Calculated properties

Compound, Space group, Case, Theory, Remark, Result, measured
Al₂PbGeI₂, -, "2D slab, two layers, parallel, I over Al", PBE+D3(BJ), -, mean density of states in a window of roughly ±0.2 eV centred on E_F 0.345 states/eV per atom; interlayer binding energy of the bilayer 0.275 J m-2, -
In2AlGaAs2P2, Pmm2, 2 + 2 superlattice, HSE06@PBE, -, calculated band-gap energy 1.4 eV, -
Mg2PI, R3m, -, GGA-PBEsol, -, heat of formation -0.7 eV per atom, -
trigonal cadmium manganese nickel sulfide Cd₂MnNiS₄, P3m1, 2 + 2 superlattice, LDA, -, heat of formation -0.4 eV per atom, -
tetragonal magnesium cadmium arsenide Mg₂CdAs₂, P-4m2, -, MACE-MPA-0 (machine-learned potential), -, elastic tensor component C44 23.16 GPa, -
monoclinic PtPdTe₂Se₂, P2/m, 1 + 1 superlattice, AM05, -, average volume per atom 23 Å3/atom, -
hexagonal Y-Fe-Cu-Ni compound YFeCuNi₃, P-6m2, -, LDA (VWN), -, net spin moment 0.5 μB per atom, -
NbWS3Te, P3m1, 1 + 1 superlattice, rev-vdW-DF2, -, mass per unit volume 6.843 g cm⁻³; mean NN distance 2.503 Å; a 3.305 Å; c-axis lattice parameter 12.84 Å; mean W–neighbor distance (6 nearest neighbors) 2.447 Å; mean Nb–neighbor distance (6 nearest neighbors) 2.622 Å, -
LuTlPI, -, "sheet, two layers, parallel, Tl over I", rev-vdW-DF2, doubtful, ionisation energy 5.5 eV, -
MoSTe, -, "2D slab, two layers, parallel, S over a hollow", PBE+D3(BJ), -, a 3.321 Å; mean NN distance 2.516 Å; vertical height h between the lowest and highest atoms 9.865 Å; distance between the centres of the two layers 6.480 Å, -
tetragonal indium gallium aluminum phosphide InGaAl₂P₄, P-4m2, 1 + 1 superlattice, PBEsol+SOC, doubtful, electron effective mass m* 0.32 m_0, -
cubic Cr-Fe compound CrFe, Pm-3m, 1 + 1 superlattice, SevenNet-0 (machine-learned potential), -, Hill shear modulus 62.68 GPa; VRH Young's modulus 173.5 GPa; ν_H 0.384, -
B2 KCl, Pm-3m, -, GGA-PBE, -, average volume per atom 28 Å3/atom, KCl (Fm-3m): volume = 30.94 Å³/atom (diffraction)
rhombohedral BaSrCa₂N₂Cl₂, R3m, 1 + 1 superlattice, B3LYP, -, calculated band-gap energy 3.0 eV, -
trigonal MgSn₂I₃Br₃, P31m, 1 + 1 superlattice, LDA, -, calculated band-gap energy 1.4 eV, -
WMoRu6, P-6m2, -, LDA, -, calculated band-gap energy 0.0 eV, -
RhNiCu, P3m1, -, PET-OMat-S (machine-learned potential), -, Hill shear modulus 83.23 GPa; VRH Young's modulus 216.7 GPa; elastic tensor component C11 323.3 GPa; elastic tensor component C12 128.4 GPa; elastic tensor component C13 104.4 GPa; elastic tensor component C33 319.3 GPa, -
orthorhombic indium gallium aluminum phosphide In₂GaAlP₄, Pmm2, -, GGA-PBEsol, -, calculated band-gap energy 1.3 eV, "Al0.25Ga0.25In0.5P (alloy, F-43m): band gap = 2.25 eV (disordered alloy, at direct-indirect crossover composition)"
tetragonal Zr₂GeSiS₂, P-4m2, -, PET-OMat-S (machine-learned potential), -, heat of formation -1.2 eV per atom, -
ScSbSeTe₂, -, 2D slab, r2SCAN+rVV10, doubtful: it includes the strain energy of another functional's geometry, heat of formation -0.7 eV per atom, -
tetragonal BaSrCuO₂Te, P4mm, 1 + 1 superlattice, MACE-MPA-0 (machine-learned potential), -, Hill shear modulus 31.76 GPa; VRH Young's modulus 80.77 GPa; frequency of the highest optical mode at Γ in the computed cell 427.3 cm-1; ν_H 0.272; polycrystalline longitudinal sound velocity 4.158 km/s; S-wave velocity of the polycrystalline material 2.328 km/s, -
trigonal Al₂Ga₂SbAs₃, P3m1, 2 + 2 superlattice, GGA-PBEsol, -, calculated band-gap energy 0.0 eV, -
VTeSe, -, "2D slab, two layers, turned 180°, Se over a hollow", LDA, -, largest on-site spin moment 0.611 Bohr magnetons, -
TaSiC2, I-42d, -, GGA-PBEsol, -, mass per unit volume 8.045 g cm⁻³; mean NN distance 1.944 Å; a 4.726 Å; c-axis lattice parameter 8.617 Å; mean Ta–neighbor distance (4 nearest neighbors) 2.089 Å, -